PtSSe [No. 6], two-dimensional crystal, 1-layer | rVV10 | energy of formation -0.29 eV/atom
Pb4CdSTe4 [C2/m], neutral Pb vacancy (next to 6 Te), 30-atom cell | HSE06 (remark: doubtful: the moment doesn't fit the electron count, so bands are partly filled on this k-mesh) | calculated widest gap near the Fermi level 1.007 eV | calculated gap between filled and empty levels 0.000 eV | net spin moment of the cell 1.5 μB | largest spin moment on one atom 0.153 μB
ScInN2 [C2/c], O substituting for N (next to 3 In and 3 Sc), 1 in 16 | HSE06 | calculated widest gap near the Fermi level 2.514 eV | calculated gap between filled and empty levels 0.000 eV
BaZn, thin film exposing the (110) face, ≈11 Å thick, Ba → La substitution at the outermost Ba sites | PBEsol | density of states within about 0.2 eV of the Fermi level 0.912 states/eV per atom
CaCoSi [No. 129] | r2SCAN | lattice constant a 3.864 Å | lattice constant c 7.694 Å; vs measured: a = 3.977, c = 7.089 Å (X-ray diffraction)
Sr2IrAuIn4 [No. 38], neutral gold vacancy (V_Au), pure-element reservoirs, 32-atom supercell | HSE06 (remark: doubtful: it includes the strain energy of another functional's geometry) | defect formation energy 1.58 eV
Hf3Zr4CN6 [No. 1] | LDA | density of states within about 0.4 eV of the Fermi level 0.298 states/eV per atom
HfTi5Si4 [P4/m] | SOGGA | energy of formation -0.88 eV/atom
AgCu8(10-11) surface [No. 148], t_film = 11.3 Å | SG4 | density of states within about 0.2 eV of the Fermi level 0.308 states/eV per atom
Ta2Co3Cu3 [No. 8] | HSE06 (remark: doubtful: it includes the strain energy of another functional's geometry) | energy of formation 0.25 eV/atom
YFe4Ge2(100) surface [No. 136], t_film = 7.1 Å | HSE06 | density of states within about 0.2 eV of the Fermi level 0.450 states/eV per atom | spin polarisation near the Fermi level 4.89 % | largest spin moment on one atom 3.026 μB
CsLiCdTe2 [I-4m2], (100) surface, 11.5 Å film | r2SCAN+SOC (remark: doubtful: it includes the strain energy of another functional's geometry) | surface energy 0.40 J/m2
NiO2F(110) surface [No. 20], t_film = 7.9 Å | r2SCAN | net moment 0.24 μB/atom
In5GaTe4Se2 [P3m1] | r2SCAN+SOC | density of states within about 0.4 eV of the Fermi level 0.409 states/eV per atom
CsMnVCl6 [P312], neutral O interstitial, 27-atom cell | GAM | density of states within about 0.4 eV of the Fermi level 0.529 states/eV per atom | spin polarisation near the Fermi level 100 % | net spin moment of the cell 19 μB | largest spin moment on one atom 4.532 μB
SrCo2O3 [No. 65] | HISS | net moment 0.33 μB/atom
Al3C [No. 166], silicon-for-aluminum substitution (Si_Al) (12-fold site), sublattice concentration 1/21 | r2SCAN | substitution energy 0.30 eV
A15 Nb3Ge [Pm-3n] | HSE12s | density of states within about 0.4 eV of the Fermi level 0.944 states/eV per atom
rock-salt CdS [Fm-3m], Pd substituting for Cd, 1 in 27 | HSE06 (remark: doubtful: it includes the strain energy of another functional's geometry) | substitution energy 0.83 eV
BaGeAs(11-20) surface [No. 187], t_film = 4.6 Å | HSE06 | density of states within about 0.2 eV of the Fermi level 0.315 states/eV per atom
Ti3Nb3C2 [No. 25] | SCAN | density of states within about 0.4 eV of the Fermi level 0.682 states/eV per atom
Sr5Ga5Bi [P-6m2] | HSE06 | density of states within about 0.4 eV of the Fermi level 0.209 states/eV per atom
LaAuO [No. 129] | r2SCAN (remark: doubtful) | mean electron mass 0.32 m_e
Sr4Au4BiSb [No. 83] | SOGGA | density of states within about 0.4 eV of the Fermi level 0.459 states/eV per atom | energy of mixing from Sr2Au2Bi and Sr2Au2Sb in the P4/mbm structure 3.640 meV/atom
Cs2LiBiCl6 [No. 225] | DD-RSH-CAM | calculated widest gap near the Fermi level 5.959 eV | calculated gap between filled and empty levels 5.959 eV
MoFe2Pt3 [P4/mmm], (110) surface, 3.8 Å film | PBEsol+SOC | largest spin moment on one atom 3.000 μB | largest orbital moment on one atom, in size 0.105 μB
Sr2Ca2S3O [No. 44] | HSE06 | volume 23.2 Å³/atom
Zr2TiSe6 [No. 12] | MACE-MPA-0 (machine-learned potential) (remark: doubtful: it includes the strain energy of another functional's geometry) | energy of formation -1.24 eV/atom
AuSi7C8 [Cm], close pair | HSE06 (remark: doubtful: it includes the strain energy of another functional's geometry) | interaction energy of the pair (negative for attraction) -0.812 eV
Y8Si5As [No. 82], neutral yttrium vacancy (V_Y) (site 2 of 2), cell size N_atoms = 28 | r2SCAN | mean outward shift of the defect site's first shell of neighbours -0.030 Å | largest shift of a host atom 0.363 Å
TiCoSi [P-62m], Ni substituting for Co, 1 in 9 | HSE12 | density of states within about 0.4 eV of the Fermi level 0.260 states/eV per atom
Sn3GeSi2 [No. 119], neutral tin antisite on the germanium site (Sn_Ge), pure-element reservoirs, 30-atom supercell | HSE06 (remark: doubtful: it includes the strain energy of another functional's geometry) | defect formation energy 0.15 eV